Cs3Zr2P5S18 (Cc): theory against experiment

Volume. Calculations give 28.09 Å³/atom with r²SCAN+rVV10. Experiment gives 28.04 Å³/atom (diffraction).